| crystal | space group | functional | max. atomic moment [μ_B] | μ_0M_s [T] | ferromagnetic stabilization energy relative to the lowest competing magnetic order [meV per magnetic atom] | measured |
|---|---|---|---|---|---|---|
| Cu3(PO4)2 | #2 | r2SCAN+U | 0.75 | 0.00 | -9.4 | ordered moment = 0.68 μB (for Cu) |